First-principles data

r²SCAN predicts that monoclinic ZrTiNb<sub>2</sub>N<sub>2</sub> [Pm, #6] has a formation energy from the elements of -1.22 eV/atom.
GGA-PBEsol predicts that monoclinic AlWN<sub>3</sub> [P2<sub>1</sub>/m, #11] has a CBM effective mass of 0.64 mₑ.
HSE gives Eu2Mg4AgAu [Amm2] a formation energy from the elements of -0.35 eV/atom.
r²SCAN predicts that orthorhombic ordered Sc<sub>0.75</sub>In<sub>0.25</sub>N [Pmmn, #59] has a lowest q = 0 optical phonon frequency ν<sub>opt</sub> (minus sign if imaginary) of 96.98 cm⁻¹, a κ<sub>l</sub>,avg (300 K) of 12.34 W/mK and an isotopically pure lattice thermal conductivity κ<sub>pure</sub> at room temperature, averaged over x, y and z of 12.35 W/mK.
LDA predicts that Zr3NbO8 [P-43m] has a formation energy from the elements of -3.56 eV/atom.
r2SCAN0 gives BeMgZn2Te4 [P-42m] a calculated band-gap energy of 3.55 eV.
SevenNet-0 (machine-learned potential) gives Hf2ZrTiN4 [Pmm2] a cell volume per atom of 11.4 Å^3/atom.
r2SCANh gives rhombohedral Ga<sub>3</sub>AlBP<sub>5</sub> [R3m, #160] (-2.25% [11-20] uniaxial strain, lateral dimensions fixed) a calculated E<sub>g</sub>^dir of 1.559 eV, a ΔE vs. the undeformed cell of 5.490 meV atom⁻¹ and a σ (uniaxial, tension positive) of -4.300 GPa.
When CuAlCl4 (P-42c) is measured, the optical gap is 4.39 eV (powder, diffuse reflectance). vdW-DF-cx gives CuAlCl4 [I-4] a calculated band-gap energy of 3.00 eV.
GGA-PBEsol gives cubic gallium orthoniobate [F-43m, #216] a static relative permittivity of 4.2.
r2SCAN+SOC predicts that tetragonal PdGa<sub>2</sub> [I4/mcm, #140] has a cell volume per atom of 16.3 Å^3/atom.
GGA-PBEsol gives orthorhombic strontium hafnium oxide [Cmcm, #63] (+3% equibiaxial strain in (001)) (remark: without LO-TO splitting) a highest Γ-point phonon frequency of 726 cm⁻¹.
LDA gives Ba2Zn2OSe2F2 [I4/mmm] a formation energy from the elements of -2.43 eV/atom.
HSE predicts that tetragonal NiAgIn<sub>4</sub> [P4/mmm, #123] (at a pressure of 1.5 GPa) has a lowest q = 0 optical phonon frequency ν<sub>opt</sub> (minus sign if imaginary) of 73.53 cm⁻¹.
optB88-vdW gives tetragonal Mg<sub>2</sub>YFe<sub>2</sub> [I4/mmm, #139] an average DOS within approximately ±0.2 eV of the Fermi level of 0.639 states/eV per atom, a near-E<sub>F</sub> spin polarization of -22.46 % and a largest atomic spin magnetic moment of 1.838 μB.
When CdS (P63mc) is measured, the volume is 25.12 Å³/atom (diffraction). PET-OMAD-S (machine-learned potential) gives wurtzite cadmium monosulfide [P6<sub>3</sub>mc, #186] a cell volume per atom of 24.8 Å^3/atom.
PET-OMat-S (machine-learned potential) predicts that tetragonal Ga<sub>4</sub>As<sub>2</sub>BiP [I-4, #82] (+1.6% equibiaxial strain in (110)) has a cell volume per atom of 25.8 Å^3/atom.
GGA-PBEsol gives tetragonal ZrV<sub>3</sub>Ru<sub>4</sub> [P4/mmm, #123] a C13 of 210.5 GPa, a C33 of 258.2 GPa, a C44 of 81.81 GPa, a largest atomic spin magnetic moment of 1.077 μB, a Poisson's ratio (Voigt–Reuss–Hill average) of 0.367 and a longitudinal acoustic velocity (polycrystalline average) of 5.866 km/s.
SG4 gives hexagonal Zr<sub>2</sub>AgZn<sub>6</sub> [P6/mmm, #191] a cell volume per atom of 16.1 Å^3/atom.
HSE gives AgP3O6 [P2/m] a highest Gamma-point phonon wavenumber of the calculated cell of 926.2 cm⁻¹.
GGA-PBEsol predicts that orthorhombic SrCaAu<sub>2</sub>Zn [Imm2, #44] (+2% [001] uniaxial strain, lateral dimensions fixed) (remark: without LO-TO splitting) has a highest Γ-point phonon frequency of 160 cm⁻¹.
HSE predicts that orthorhombic NiCoAl [Cmcm, #63] (remark: doubtful) has a lowest q = 0 optical phonon frequency ν<sub>opt</sub> (minus sign if imaginary) of 97.85 cm⁻¹.
HSE predicts that trigonal Sc<sub>2</sub>MnIr<sub>2</sub>Sn [P-3m1, #164] has an average DOS within approximately ±0.2 eV of the Fermi level of 0.253 states/eV per atom, a near-E<sub>F</sub> spin polarization of 11.99 %, a Hill shear modulus of 57.03 GPa, an aggregate Young's modulus Y (VRH) of 151.0 GPa, a C11 of 250.4 GPa and a C12 of 106.1 GPa.
HSE predicts that orthorhombic BeHgMgTe<sub>3</sub> [Imm2, #44] has a cell volume per atom of 30.1 Å^3/atom.